First-principles data

At the DFT-r2SCAN level, the (110) surface of Cu2ZrSn [Fm-3m] shows an E_vac − EF of 4.6 eV.
According to DFT-HSE06, La2MoO6 (lanthanum molybdenum oxide) [P212121, orthorhombic] has a calculated smallest valence-to-conduction band separation at the same k-point of 3.90 eV. Experiment gives La2MoO6 (I-42m) a band gap of 3.65 eV (powder, absorption edge from reflection spectrum).
According to DFT-r2SCAN, the (100) facet of Fe2Al3Si3 (iron aluminum silicide) [P21/c, monoclinic] (NM calculation) has a surface energy per unit area of 1.6 J m⁻².
At the DFT-r2SCAN level, β-Li3TaO4 shows a theoretical density of 5.93 g/cm³, a formation energy ΔEcp relative to the most competing phases of -26 meV/atom and a cohesive energy of 5.72 eV per atom.
At the DFT-r2SCAN level, D022 VPt3 [I4/mmm] shows a magnetic moment per atom of 0.0 Bohr magnetons per atom. As measured, it has a saturation moment per atom of 0.025 μB (4.2 K, high-field magnetization to 150 kOe).
At the DFT-HSE06 level, BaS3 (barium sulfide) [P-421m, tetragonal] shows a calculated smallest valence-to-conduction band separation at the same k-point of 2.47 eV. Measurements on BaS3 (P-421m) find an optical gap of 2.6 eV (give or take 0.1, at room temperature, from a Tauc plot of transmittance, on a polycrystalline film).
According to r2SCAN+rVV10, the (101) facet of MgHgZn2Te4 (magnesium mercury zinc telluride) [I-42m, tetragonal] has a surface energy per unit area of 0.5 J m⁻².
According to DFT-r2SCAN, CuAsTe [Pnma, orthorhombic] has a K0 of 60 GPa.
According to DFT-r2SCAN, Pd5HgSe [P4/mmm] has a magnetic moment per atom of 0.0 Bohr magnetons per atom.
According to DFT-HSE06, Sn3Se4 (tin selenide) [C2/m, monoclinic] has a calculated E_gap of 0.0 eV.
At the DFT-r2SCAN level, the (11-20) surface of Zr3Tc2Zn [P-3m1] shows a surface energy per unit area of 2.1 J m⁻².
According to r2SCAN+rVV10, the (1-10) facet of CaAs2P [P-1, triclinic] has a surface energy per unit area of 0.7 J m⁻².
According to r2SCAN+rVV10, harmonic, Ti2O(PO4)2·2H2O [P-1] has a lowest Γ-point optical phonon frequency (r2SCAN, negative if imaginary) of 56 cm-1, a highest Γ-point phonon frequency without LO-TO splitting (r2SCAN) of 3690 cm-1, a softest cell-doubling zone-boundary phonon in r2SCAN (imaginary frequencies given as negative) of 40 cm-1, a largest imaginary phonon frequency (r2SCAN, given as negative, 0 if none) of 0 cm-1, a max. phonon freq. (r2SCAN) of 3694 cm-1 and a centre of gravity of the r²SCAN vibrational density of states of 735 cm-1.
According to G₀W₀@HSE06, AgAl3As2Se2 [P-4m2, tetragonal] has a lowest direct QP gap from one-shot GW starting from HSE06 of 2.61 eV and an Eg^dir − Eg (HSE06+G0W0) of 0.00 eV.
At the DFT-r2SCAN level, the Fe-Al compound Fe3Al [Fm-3m, cubic] shows a site magnetic moment (max.) of 2.64 Bohr magnetons, a saturation magnetization of 1.79 T, an absolute spin polarisation at the Fermi level of 70 % and an energy gain of the FM state over the most stable alternative spin configuration of 120 meV per magnetic atom. Measurements on it find an ordered moment of 1.5 μB (for Fe) and a saturation magnetisation of 1.1 T (293 K).
At the r2SCAN+rVV10 level, La2Pd2O5 (lanthanum palladium oxide) [P42/m, tetragonal] shows a theoretical density of 7.57 g/cm³, a formation energy ΔEcp relative to the most competing phases of -62 meV/atom and a cohesive energy of 5.95 eV per atom. As measured, La2Pd2O5 (P42/m) has a density of 7.555 g/cm³ (powder, X-ray).